Crystal & Space group & Case & Theory & Remark & Computed band gap [eV] & measured \\
\hline
MoWFe2Pt4 & P4/mmm & 1 + 1 superlattice & mBEEF & - & 0.0 & - \\
Sc3TiNiPt & P4/mmm & 1 + 1 superlattice & AM05 & - & 0.0 & - \\
Zr2NbVC2N2 & P2/m, No. 10 & m/n superlattice, m = 2, n = 2 & DFT-r2SCAN & - & 0.0 & - \\
full-Heusler Fe2TiGe & Fm-3m & - & LC-ωPBE & doubtful: differences from other cells or methods may come from unequal k-meshes, smearings or other settings & 6.2 & - \\
TaTiSi2 & Pmc2_1, No. 26 & m/n superlattice, m = 2, n = 2 & DFT-HSE06 & - & 0.0 & - \\
rhombohedral MoS2 & - & - & DFT (LDA) & - & 0.8 & - \\
Sc2SnS & R-3m, No. 166 & - & SCAN+rVV10 & - & 0.0 & - \\
MgZrCo4 & F-43m, No. 216 & - & DFT-HSE06 & - & 0.0 & - \\
BaMgPH & P3m1, No. 156 & - & DD-RSH-CAM & - & 2.7 & - \\
PtAuNiGa & P4/mmm, No. 123 & m/n superlattice, m = 2, n = 2 & DFT-PBEsol & - & 0.0 & - \\
Mn2Fe4SnSi & P4/mmm, No. 123 & m/n superlattice, m = 1, n = 1 & PBEsol+SOC & - & 0.0 & - \\
RuWO4 & P-42_1m, No. 113 & m/n superlattice, m = 2, n = 2 & DFT-HSE06 & - & 0.9 & - \\
Cu2AlGaO4 & P2/c, No. 13 & m/n superlattice, m = 2, n = 2 & DFT-HSE06 & - & 3.0 & CuAl0.5Ga0.5O2 (alloy, R-3m): band gap = 2.84 eV (optical absorption) \\
RbKCu2C4 & P-4m2, No. 115 & m/n superlattice, m = 1, n = 1 & DFT-HSE06 & - & 3.3 & - \\
Y3Ru2Cd & P4/mmm, No. 123 & - & MS1 & - & 0.0 & - \\
CsLaS2 & R-3m, No. 166 & - & DFT-r2SCAN & - & 2.8 & - \\